DFT-PBE gives NiSi<sub>4</sub>Ti<sub>3</sub> (Pmc2<sub>1</sub>) an enthalpy of formation of -0.58 eV per atom.
DFT-PBE predicts that Ge<sub>2</sub>Pd<sub>3</sub>Pt<sub>3</sub>Si (Pm) (remark: doubtful: it includes the strain energy of another functional's geometry) has an enthalpy of formation of -0.52 eV per atom.
DFT-PBE predicts that an isolated sheet of Hf<sub>4</sub>SSe<sub>3</sub>Te<sub>4</sub> has an enthalpy of formation of -1.11 eV per atom.
PBE+D3 gives AsGa<sub>2</sub>In<sub>2</sub>PSb<sub>2</sub> (Cm) (remark: doubtful: it includes the strain energy of another functional's geometry) an enthalpy of formation of -0.14 eV per atom.
DFT-PBE predicts that ordered TaAs<sub>0.5</sub>P<sub>0.5</sub> (P-6m2) has an enthalpy of formation of -0.74 eV per atom.
DFT (LDA) gives CoGe<sub>2</sub>Ni (Pmn2<sub>1</sub>) (remark: doubtful: it includes the strain energy of another functional's geometry) an enthalpy of formation of -0.25 eV per atom.
When LiTaO3 (R3c) is measured, the formation enthalpy is -1416 kJ/mol (rhombohedral, powder, 298 K, oxide melt solution calorimetry with thermochemical cycle). RPBE gives LiNbO3-type lithium tantalate (remark: doubtful: it includes the strain energy of another functional's geometry) an enthalpy of formation of -2.57 eV per atom.
Measurements on TiSi2 (Fddd) find a formation enthalpy of -170 kJ/mol (give or take 0.029, by high-temperature calorimetry). DFT (LDA) gives C54 titanium disilicide (Fddd) (remark: doubtful: it includes the strain energy of another functional's geometry) an enthalpy of formation of -0.62 eV per atom.